Computed values

ScSnO2 (space group R-3m); r²SCAN; average volume of scandium atoms by Bader partitioning 8.4 Å³; average volume of tin atoms by Bader partitioning 22.9 Å³; average volume of oxygen atoms by Bader partitioning 14.1 Å³
CH3O3PPb (space group R-3); r2SCAN+rVV10; hole effective mass in the ab plane 3.5 mₑ; m_h* along c 1.2 mₑ
Y4N2Te3 (space group C2/m); r2SCAN with spin–orbit coupling; spin splitting ΔE_VB 0.00 meV; valence-band spin-splitting coefficient α 0.00 eV Å; conduction-band spin splitting Δ_c 0.00 meV; k-linear conduction-band spin-splitting coefficient 0.00 eV Å
BaSrMo2O6 (space group I4/mmm); r2SCAN+U; maximum integrated spin magnetization within an atomic sphere 1.03 Bohr magnetons
Zn2CoTeO6 (space group C2/c); r2SCAN+U; modulus of rigidity 54.3 GPa; Young's modulus 146 GPa; Poisson's ratio 0.34; ρ 5.97 g/cm³; bulk modulus (K) 153 GPa; A_U 0.80
Sr4Ru4O11 (space group Pm); r²SCAN; total magnetic moment per atom 0.4 μB per atom
TaVO5 (space group Pnma); r²SCAN; electron effective mass m_n* (density of states) 0.78 mₑ; conduction band effective density of states N_c at 300 K 1.7e+19 cm⁻³; energy separation between the two lowest conduction bands 0.08 eV; m_h 2.7 mₑ; hole density-of-states effective mass 5.8 mₑ; 300 K effective density of valence-band states N_V 3.5e+20 cm⁻³
Sr2LaFe2O7 (space group I4/mmm); r2SCAN+U; La 5d PDOS per atom integrated over occupied states 1.1; centroid of the occupied La 5d PDOS (E_F = 0) -3.75 eV; La 4f PDOS per atom integrated over occupied states 0.2; centroid of the occupied La 4f PDOS (E_F = 0) -2.80 eV; Fe 3d PDOS per atom integrated over occupied states 5.6; centroid of the occupied Fe 3d PDOS (E_F = 0) -6.49 eV
RbCe2CuS4 (space group Cmcm); r2SCAN+rVV10; shortest Cu–S bond length 2.32 Å; shortest Ce–S bond length 2.78 Å; shortest Rb–S bond length 3.29 Å
C10H22CoN4O16P4 (space group P-1); HSE; magnitude of the largest Co magnetic moment within atomic spheres 2.65 Bohr magnetons
C10H16ClNO4 (space group P21/m); r2SCAN+rVV10; average volume of carbon atoms by Bader partitioning 10.0 Å³; average volume of hydrogen atoms by Bader partitioning 6.1 Å³; average volume of oxygen atoms by Bader partitioning 15.8 Å³; average volume of nitrogen atoms by Bader partitioning 12.2 Å³; average volume of chlorine atoms by Bader partitioning 5.3 Å³
Ni2In-type SrH2; r²SCAN; modulus of rigidity 26.7 GPa; Young's modulus 65.8 GPa; Poisson's ratio 0.23; ρ 3.58 g/cm³; bulk modulus (K) 38.3 GPa; A_U 0.64; vs observed: bulk modulus 42.4 GPa (extrapolated to zero pressure from above about 7 GPa, at room temperature, by x-ray diffraction under compression, on a powder); SrH2 (orthorhombic, Pnma): density 3.26 g/cm³